First-principles data

* (110)-oriented InP surface, film 16.8 angstroms in thickness: optB86b-vdW electron affinity 4.48 eV [experimental value: electron affinity = 4.4 eV ((110) face, derived from the photoelectric threshold)]